First-principles data

## K$_{4}$HgP$_{2}$ in R$\bar{3}$m
PBE results
lattice constant a: 5.705 Å
lattice constant c: 27.33 Å
density: 2.709 g/cm³
mean distance to the nearest neighbour: 2.936 Å
experimental value: a = 5.671 Å (single crystal, single-crystal X-ray diffraction)

## LiPtAgGa in F-43m
LDA results
calculated band gap: 0.0 eV

## GeSiN2O in Cm
PBE results
volume: 13 Å³/atom

## ScPbAsBr$_{2}$ in P$\bar{6}$m2
r2SCAN+rVV10 results
volume: 38 Å³/atom

## TiHfCN in P4/mmm, +0.8% uniaxial strain along [001]
PBEsol results
mean transverse strain: -0.137 %

## ordered Mg$_{0.375}$Zn$_{0.25}$Cd$_{0.375}$Te in Pm
r2SCAN results
electron effective mass: 0.14 m_e

## ordered Sc$_{0.5}$Ga$_{0.5}$N in P3m1, using the ScAlN$_{2}$ cell parameters
PBEsol results
lowest optical phonon at the zone centre (negative if imaginary): 146.4 cm⁻¹
mean electronic relative permittivity: 6.535
long-wavelength refractive index (mean over directions): 2.556
birefringence (extraordinary less ordinary index): -0.031

## ordered GaTe$_{0.5}$Se$_{0.25}$S$_{0.25}$, free-standing 2D crystal, uniaxial strain ε$_{xx}$ = +2%, x ∥ shortest lattice vector
LDA results
electron affinity: 4.2 eV

## AlN (aluminium nitride) in F$\bar{4}$3m
r2SCAN+D3(BJ) results
electron effective mass: 0.37 m_e

## Mn$_{3}$AsC in Pm$\bar{3}$m
LDA results
remark: not the ground state; doubtful: it includes the strain energy of another functional's geometry
formation energy: 0.0 eV/atom

## ordered W$_{0.5}$Mo$_{0.5}$SiC$_{2}$ in P3m1
PBEsol results
density of states within about 0.2 eV of the Fermi level: 0.395 states/eV per atom

## NaMnO2 in P-1, at 4.5 GPa
r2SCAN+rVV10 results
electron effective mass: 1.29 m_e

## Ba$_{2}$ZrPbO$_{6}$ in I4/m, +0.8% (001) biaxial strain
HSE06@PBE results
calculated band gap: 3.8 eV

## ordered Cd$_{0.5}$Zn$_{0.5}$O in P3m1, P = 20 GPa
PBE+U results
volume: 12 Å³/atom

## CrB-type ThIr
PBEsol results
bulk modulus: 148 GPa

## NaFeGeO$_{4}$ in P2$_{1}$3
PBE+U results
formation energy: -2.0 eV/atom

## Zr$_{2}$HfCN$_{2}$ in I4/mmm
SCAN results
remark: doubtful: it includes the strain energy of another functional's geometry
formation energy: -1.7 eV/atom

## ordered Si$_{0.5}$Ge$_{0.5}$O$_{2}$ in Cmmm, -1.5% (001) biaxial strain
HSE06@PBE results
calculated smallest direct gap: 5.278 eV

## Ca$_{3}$WO$_{6}$ (tricalcium tungstate) in R$\bar{3}$, P = 4 GPa
PBEsol results
volume: 13 Å³/atom
experimental value: Ca3WO6 (P21/c) at ambient pressure: volume 12.91 Å³/atom (diffraction)

## TaTiRu$_{2}$ in P4/mmm, -3% (100) biaxial strain
PBE results
density of states within about 0.2 eV of the Fermi level: 0.768 states/eV per atom

## Mn$_{2}$S$_{3}$ (dimanganese trisulfide) in R$\bar{3}$c
PBE results
remark: not the ground state
volume: 15 Å³/atom

## ordered CdS$_{0.5}$Se$_{0.5}$ in P3m1, under uniaxial strain of +1.5% in the [0001] direction
Stillinger-Weber (force field) results
volume: 26 Å³/atom

## tetragonal perovskite lead(II) titanate, -2% (110) biaxial strain
PBE results
remark: doubtful: it relaxed to a cell whose proportions differ from the given one's by over 8%
volume: 14 Å³/atom
experimental value: unstrained PbTiO3 (P4mm): volume 12.66 Å³/atom (90 K, diffraction)

## ZnGeBr$_{5}$Cl, free-standing 2D crystal
PBEsol results
mean distance to the nearest neighbour: 2.447 Å
height between the outermost atoms: 2.950 Å
lattice constant a: 6.336 Å
lattice constant b: 6.341 Å
mean distance from the Zn site to its 6 nearest neighbours: 2.561 Å

## ordered GeS$_{0.25}$Se$_{0.5}$Te$_{0.25}$ in Pm
rev-vdW-DF2 results
shortest distance from S to its first shell of neighbours: 2.408 Å
longest distance from S to its first shell of neighbours: 2.518 Å

## LaYAl2O6 in R32, -1% biaxial strain in the (0001) plane
revPBE results
volume: 11 Å³/atom

## Ga4AlP2Bi3 in R3m
PW91 results
volume: 29 Å³/atom

## ScInTe$_{2}$H$_{2}$ in Pmm2
LDA results
volume: 19 Å³/atom

## MnSn2 in I4/mcm, +1% uniaxial strain along [100]
PET-OMat-S (machine-learned potential) results
energy relative to the unstrained cell: 0.818 meV/atom
uniaxial stress, positive in tension: 1.292 GPa

## Ge$_{2}$Ga$_{2}$O$_{5}$ in P$\bar{3}$m1
r2SCAN+rVV10 results
formation energy: -1.3 eV/atom

## ZnGeN$_{2}$ (zinc germanium dinitride) in R3m, -0.8% (0001) biaxial strain
LDA results
remark: without LO-TO splitting
highest zone-center phonon: 795 cm-1
experimental value: unstrained ZnGeN2 (Pna21): highest zone-centre phonon 785.9 cm⁻¹ (single crystal, polarized micro-Raman)

## Ta$_{2}$O$_{5}$ (ditantalum pentoxide) in Pmmn, +2.25% (001) biaxial strain
PBE results
remark: doubtful: it includes the strain energy of another functional's geometry
energy relative to the unstrained cell: -11.76 meV/atom